Calculated properties

| Crystal | Space group | Case | Method | Remark | Result | measured |
|---|---|---|---|---|---|---|
| MgPbSe2 | P4mm | at 2 GPa | vdW-DF-cx | - | average volume per atom 26 Å3/atom | - |
| ordered SnS0.8Se0.2 | Immm | - | MACE-MPA-0 (machine-learned potential) | - | ΔEf -0.4 eV atom⁻¹ | - |
| perovskite CdCsF3 | - | -1.6% biaxial strain in the (001) plane | PBE | doubtful | harmonic mean of the directional hole effective masses 1.028 mₑ | - |
| ordered TlCl0.25Br0.75 | Cmmm | - | PBE | doubtful | harmonic mean of the directional hole effective masses 0.425 mₑ | - |
| Al2LaO6Y | I-42m | +3% biaxial strain in the (100) plane | PBE | - | harmonic mean of the directional hole effective masses 0.969 mₑ | - |
| beta-Cu2HgI4 | - | - | PBEsol | - | average volume per atom 32 Å3/atom | volume 32.45 Å³/atom (diffraction) |
| ordered Sn0.25Si0.25Ge0.5 | P3m1 | +1% biaxial strain in the (0001) plane | PBE | - | min. optical phonon freq. at Γ (imag. as negative) 50.88 cm^-1 | - |
| AlAs | - | - | GFN1-xTB (tight binding) | - | bulk modulus B0 66 GPa | bulk modulus 74 GPa (X-ray diffraction in a diamond anvil cell) |
| cubic Rb2S | - | - | r²SCAN+D3(BJ) | - | modulus of rigidity (Hill average) 7.66 GPa; aggregate Young's modulus Y (VRH) 20.20 GPa; stiffness matrix element C11 30.89 GPa; stiffness matrix element C12 12.45 GPa; stiffness matrix element C44 6.76 GPa | - |
| FeCo2NiB2 | Cm | -1% biaxial strain in the (010) plane | PET-OMat-S (machine-learned potential) | - | average volume per atom 9 Å3/atom | - |
| O8SiTiZr2 | Cmmm | -3% uniaxial strain along [100] | PBE | - | strain-induced change in total energy 11.13 meV/atom; uniaxial stress (+ tensile, − compressive) -10.70 GPa | - |
| ThOs2Ge2 | I4/mmm | - | r²SCAN+rVV10 | - | ΔEf -0.5 eV atom⁻¹ | - |
| AlGaInS6Sc | R3 | - | PBEsol | - | calculated bandgap energy 1.5 eV | - |
| ordered Sn0.5Ge0.5Si2N4 | Pm | - | PET-MAD-S 1.6 (machine-learned potential) | - | modulus of rigidity (Hill average) 77.17 GPa; aggregate Young's modulus Y (VRH) 206.3 GPa; νH 0.337; empirical Vickers hardness estimate 11.65 GPa; longitudinal sound speed in the polycrystalline material 8.620 km s⁻¹; polycrystalline transverse sound velocity 4.279 km s⁻¹ | - |
| rutile MnF2 | P42/mnm | +1.2% biaxial strain in the (001) plane | SCAN | not the ground state | largest local spin magnetic moment μ_spin 4.537 Bohr magnetons | unstrained MnF2 (rutile, P42/mnm): ordered moment 5 μB (for Mn) |
| L12 In3Y | - | - | PBEsol | - | average volume per atom 24 Å3/atom | volume 24.33 Å³/atom (diffraction) |
| N8Si3Zr3 | R3 | +2.4% biaxial strain in the (0001) plane, other dimensions held | HSE06@PBE | - | calculated smallest valence-to-conduction band gap at the same k-point 3.765 eV | - |
| MnO2 | Pa-3 | spins alternating (001) planes | PBEsol | - | net spin moment 0.0 Bohr magnetons per atom | - |
| ordered Na0.5Li0.5InSe2 | C2221 | - | PET-OMat-S (machine-learned potential) | - | bulk modulus B0 25 GPa | - |
| Co6NbW | P-6m2 | - | PBEsol | - | ΔEf -0.2 eV atom⁻¹ | - |
| BaHfIn2O6 | P4/mmm | - | r²SCAN+rVV10 | - | harmonic mean of the directional hole effective masses 0.746 mₑ | - |
| CNdRh3 | Pm-3m | +1.5% biaxial strain in the (001) plane | r2SCAN | - | average volume per atom 15 Å3/atom | - |
| AsFPb2 | Pmmn | - | LDA | doubtful: it includes the strain energy of another functional's geometry | ΔEf -0.8 eV atom⁻¹ | - |
| Al4IrNiRu2 | R-3m | - | PBE | - | ΔEf -0.8 eV atom⁻¹ | - |
| Mg2MnMoO6 | P21/c | - | PBE+U | - | largest local spin magnetic moment μ_spin 4.550 Bohr magnetons | - |
| hawleyite (CdS) | - | -0.5% biaxial strain in the (110) plane | PBEsol | without LO-TO splitting | ω_max(Γ) 237 cm^-1 | CdS (F-43m): highest zone-centre phonon 246 cm⁻¹ (film, 4.1 nm, 100 K, in situ resonant Raman) |
| MoSeTe | P-6m2 | - | rSCAN | - | me* 0.70 mₑ | - |
| NbV3O8 | C2/m | - | LDA | doubtful: it includes the strain energy of another functional's geometry | ΔEf -2.8 eV atom⁻¹ | - |
| FeLa2O6Sc | P4/mmm | at 3 GPa | PBEsol | - | lattice parameter a 3.912 Å; c 7.717 Å; crystallographic density Dx 6.672 g cm⁻³; mean nearest-neighbor separation 2.069 Å; average distance from the Fe site to its 6 nearest neighbors 1.916 Å | - |
| ordered HfTa1.5Nb0.5N3 | P-6m2 | - | r2SCAN | - | calculated bandgap energy 0.0 eV | - |
| BaTi2HfO6 | P4/mmm | - | PBE | - | ΔEf -2.7 eV atom⁻¹ | - |
| As3B4Sb | Cm | -3% biaxial strain in the (001) plane, other dimensions held | AM05 | - | strain-induced change in total energy 28.90 meV/atom; mean biaxial stress (tension positive) -11.11 GPa | - |